Al3BP3Sb (Amm2, #38) was studied in OFR2, where its heat of formation equals -0.4 eV per atom.
Within r²SCAN+rVV10, C10H10FeN4O10 (P-1) is found to have a magnetic moment of 0.1 μB per atom.
Ge3PtSr (I4mm, #107) was studied in LAK, where its near-Fermi-level density of states (DOS, window half-width ≈ 0.2 eV) equals 0.325 states/eV per atom.
Within hybrid DFT (HSE06), AlCuPd2 (Fm-3m, #225) is found to have a calculated band gap of 0.0 eV.
Within MACE-MPA-0+D3(BJ) (machine-learned potential), Bi3O2Se3 (I4/mmm, #139) is found to have a V/N of 22 Å3/atom.
Within TM, B-Ta2O5 (C2/c) (+0.75% uniaxial strain along [100]) is found to have a calculated Eg^dir of 3.410 eV. Experimentally, unstrained Ta2O5 (Amm2) has a band gap of 4.0 eV (powder, diffuse reflectance).
Cu2CdGeS2Te2 (P1) was studied in DFT-PBEsol, where its energy difference ΔE with respect to the Fmm2 ordered configuration equals 14.01 meV per atom.
Within GW (G0W0 from PBE), B4 magnesium selenide (-1.5% axial strain in the [1-100] direction) is found to have a calculated band gap of 4.2 eV. When unstrained MgSe (zincblende, F-43m) is measured, the band gap is 4.0 eV.